{"formula": "Pt4S2Se3Te3", "sg": "Cm, #8", "xc": "rVV10", "mean atomic volume [Å3/atom]": 22.8}
{"formula": "MgCd4S3TeSe", "sg": "Pm, #6", "xc": "GGA-PBEsol", "mean atomic volume [Å3/atom]": 26.7}
{"formula": "Sr2SnSb2", "sg": "P4/mbm, #127", "xc": "GGA-PBEsol", "mean atomic volume [Å3/atom]": 31.4}
{"formula": "SrLaNiO4", "sg": "Cmcm", "xc": "GGA-PBEsol", "mean atomic volume [Å3/atom]": 12.6}
{"formula": "MoIr", "sg": "P4/mmm, #123", "xc": "DFT-LDA", "mean atomic volume [Å3/atom]": 14.3, "expt.": "MoIr (Pmma): volume = 14.64 Å³/atom (diffraction)"}
{"formula": "Ir4Pt2Al3Co3", "sg": "I4/mmm, #139", "xc": "r²SCAN", "remark": "doubtful: it relaxed to a cell whose proportions differ from the given one's by over 8%", "mean atomic volume [Å3/atom]": 13.5}
{"formula": "Cd3Al2GaBi3Te3", "sg": "Cm, #8", "xc": "GGA-PBEsol", "mean atomic volume [Å3/atom]": 32.9}
{"formula": "CeRuSn", "sg": "C2/m", "xc": "r²SCAN", "mean atomic volume [Å3/atom]": 22.9}
{"formula": "Sc5NiAg4", "sg": "P4/mmm", "xc": "GGA-PBEsol", "mean atomic volume [Å3/atom]": 18.5}
{"formula": "H2HgNCl", "sg": "Pmma, #51", "xc": "r2SCAN+D3(BJ)", "mean atomic volume [Å3/atom]": 15.0}
{"formula": "Na3Ba3AsSb2", "sg": "P-62m", "xc": "PET-OMat-S (machine-learned potential)", "mean atomic volume [Å3/atom]": 34.6}
{"formula": "t-zirconium oxide", "xc": "DFT-LDA", "mean atomic volume [Å3/atom]": 10.8, "expt.": "volume = 11.16 Å³/atom (diffraction)"}
{"formula": "Ba2CrF6", "sg": "Cmce, #64", "xc": "r²SCAN", "mean atomic volume [Å3/atom]": 15.6}
{"formula": "Au4Cu", "sg": "I4/mmm", "xc": "EAM (force field)", "mean atomic volume [Å3/atom]": 16.0}
{"formula": "ZrSnO4", "sg": "I-4m2, #119", "xc": "GGA-PBEsol", "mean atomic volume [Å3/atom]": 14.1}
{"formula": "Re4FeSi3", "sg": "I4/mcm", "xc": "MACE-MPA-0 (machine-learned potential)", "mean atomic volume [Å3/atom]": 13.0}
{"formula": "Ba2SrY3Ag3In3", "sg": "Imm2, #44", "xc": "PET-OMAD-S (machine-learned potential)", "mean atomic volume [Å3/atom]": 28.4}
{"formula": "HfMn6Sn6", "sg": "P6/mmm", "xc": "PET-OMat-S (machine-learned potential)", "mean atomic volume [Å3/atom]": 17.5}
{"formula": "NaMg2InSe4", "sg": "I-42m, #121", "xc": "GGA-PBEsol", "mean atomic volume [Å3/atom]": 28.1}
{"formula": "IrCoPtAl", "sg": "P4mm, #99", "xc": "GGA-PBEsol", "mean atomic volume [Å3/atom]": 13.3}
{"formula": "Y6PSb5", "sg": "C2/m, #12", "xc": "r²SCAN", "mean atomic volume [Å3/atom]": 28.7}
{"formula": "HfFeP", "sg": "Pnma", "xc": "r²SCAN", "mean atomic volume [Å3/atom]": 13.4}
{"formula": "Bi3GaS3Te3", "sg": "Pm, #6", "xc": "r2SCAN+rVV10", "mean atomic volume [Å3/atom]": 29.8}
{"formula": "SnGeBi4Te8", "sg": "Cm, #8", "xc": "r2SCAN+D3(BJ)", "mean atomic volume [Å3/atom]": 33.5}